Computed values

PBEsol gives YScGa4N6 in Cm (ε_biax = -1.6% in the (100) plane) an energy relative to the unstrained cell of 4.640 meV/atom and a mean in-plane stress, positive in tension of -3.587 GPa.
SevenNet-0 (machine-learned potential) gives dicalcium ruthenate in Cmce (+1.5% axial strain along [010] at fixed cross-section) an energy relative to the unstrained cell of 1.319 meV/atom and a uniaxial stress, positive in tension of 2.163 GPa.
r2SCAN predicts that tetragonal Ruddlesden-Popper Sr3Hf2O7 (ε_biax = +1.6% in the (001) plane) has an electron effective mass of 0.53 electron masses.
HSE06 gives Nb2WHfO8 in C2/m (in the unit cell of Nb2WVO8) a calculated band gap of 0.00 eV.
LDA predicts that MoVS2Se2 in P3m1 (ε_biax = +2.4% in the (0001) plane) has a magnetic moment of 0.07 μB per atom.
r2SCAN gives Au3Cu3Sn5Bi in P3m1 (ε_biax = +2.4% in the (0001) plane) a lattice constant a of 4.400 Å, a lattice constant c of 15.72 Å, a density of 9.979 g/cm³, a mean distance to the nearest neighbour of 2.700 Å, a shortest distance from Bi to its first shell of neighbours of 2.836 Å and a longest distance from Bi to its first shell of neighbours of 2.837 Å.
r2SCAN predicts that Sc2YGaSiO8 in Cm (remark: doubtful) has a hole mass (harmonic mean over directions) of 2.785 m_e.
EAM (force field) predicts that gamma′-Ni3Al in Pm-3m (at 8 GPa) has a volume of 10.6 Å³ per atom.
GFN1-xTB (tight binding) gives Al4NP2As in R3m a shear modulus (Hill average) of 31.48 GPa, a Young's modulus (Hill average) of 82.30 GPa, an elastic constant C11 of 122.2 GPa, an elastic constant C12 of 51.59 GPa, an elastic constant C13 of 40.35 GPa and an elastic constant C33 of 131.8 GPa.
r2SCAN gives B2 YRh (under 2 GPa) (remark: doubtful) a density of states within about 0.2 eV of the Fermi level of 0.488 states/eV per atom and a mean Fermi velocity of 5.288 10⁵ m/s.
PBEsol gives Co6Pd in P-3m1 a magnetic moment of 1.42 μB per atom.
r2SCAN gives In3GaSe4 in I-42m (+1.5% axial strain along [001] at fixed cross-section) an energy relative to the unstrained cell of 1.368 meV/atom and a uniaxial stress, positive in tension of 1.140 GPa.
When NiCl2 (R-3m) at ambient pressure is measured, the volume is 20.31 Å³/atom (diffraction). PET-OMat-S+D3(BJ) (machine-learned potential) predicts that CdCl2-type nickel(II) chloride (under 4.5 GPa) has a volume of 17.2 Å³ per atom.
Experimentally, unstrained Zr2Ni (I4/mcm) has a volume of 18.32 Å³/atom (diffraction). PBE predicts that C16 Zr2Ni (ε_biax = -0.8% in the (001) plane) has a volume of 18.3 Å³ per atom.
PBEsol predicts that In4PAs3 in P-43m has a volume of 27.5 Å³ per atom.
PBEsol predicts that Hf3CN2 in C2/m has a volume of 11.7 Å³ per atom.
SCAN gives Ba4Nb2O9 in P-3m1 (remark: doubtful: it includes the strain energy of another functional's geometry) a formation energy of -3.20 eV per atom.
TASK gives WMo3Te8 in Pmm2 (ε_biax = -0.8% in the (010) plane) a hole mass (harmonic mean over directions) of 0.663 m_e.
SCAN predicts that KBa6Sc in P-6m2 has a calculated band gap of 0.00 eV.
PBEsol gives a sheet of Sc2PCl2I an electron affinity of 3.77 eV.
LDA predicts that Pt3Cu5 in P2/m has a density of states within about 0.2 eV of the Fermi level of 0.558 states/eV per atom.
PBEsol predicts that CrTiN2 in P63/mmc has a magnetic moment of 0.48 μB per atom.
PBE+U predicts that Na2GdAgI6 in R3 has a volume of 38.7 Å³ per atom.
As measured, Ag (Fm-3m) at ambient pressure has a plasma energy of 9.2 eV (Drude fit with constant interband permittivity). LDA gives silver (under 6 GPa) a density of states within about 0.2 eV of the Fermi level of 0.255 states/eV per atom, a mean Fermi velocity of 14.39 10⁵ m/s, a Drude plasma energy (mean over directions) of 9.396 eV and a resistivity times mean free path, ρλ (mean over directions) of 8.114 10⁻¹⁶ Ω m².